Calculated properties

| Compound | Symmetry | Case | Functional | Result | measured |
|---|---|---|---|---|---|
| BaMnSb2 | I4/mmm | at 0.5 GPa | PBE | highest spin moment of any atom 3.762 μ_B | BaMnSb2 (I4/mmm): ordered moment = 3.95 μB (for Mn, at 4 K, by neutron diffraction, on a single crystal) |
| CrPCl | - | sheet, +3% uniaxial strain in its plane, at right angles to a shortest lattice vector | r²SCAN | highest spin moment of any atom 2.695 μ_B | - |
| Ba₂LaMnO₅ | P2₁ | - | PBE+U | highest spin moment of any atom 3.760 μ_B | - |
| Tl₃BiV₂O₈ | P3̄m1 | - | r²SCAN | highest spin moment of any atom 0.000 μ_B | - |
| CsK₂V₈O₁₇ | Cm | - | r²SCAN | highest spin moment of any atom 1.740 μ_B | - |
| Hf₁₀CoBi₄Sb | I422 | - | PBE | highest spin moment of any atom 0.810 μ_B | - |
| LaCr₂BO₆ | R32 | +2.25% shear strain between [1-100] and [0001] | PBE | highest spin moment of any atom 2.546 μ_B; total energy per atom referenced to zero strain 0.526 meV/atom; shear stress σs 0.705 GPa | - |
| AgCrSe₂ | R3m | +1% biaxial strain in the (0001) plane | PBE0 | highest spin moment of any atom 3.040 μ_B | unstrained AgCrSe2 (R3m): ordered moment = 2.55 μB (for Cr, powder neutron diffraction) |